PdPtGe (space group P6$_3$mc) | PBEsol | V/N 15.7 Å^3/atom
BiScTe$_3$ (space group R3m) | PET-OMAD-S (machine-learned potential) | V/N 30.2 Å^3/atom
LaSb (space group P4/mmm) | LDA | V/N 29.4 Å^3/atom [measured: LaSb (Fm-3m): volume = 34.35 Å³/atom (diffraction)]
monoclinic BeHgZn₃Se₅ (space group C2), C2 ordered phase, 50% dissimilar pairs | r²SCAN | V/N 22.8 Å^3/atom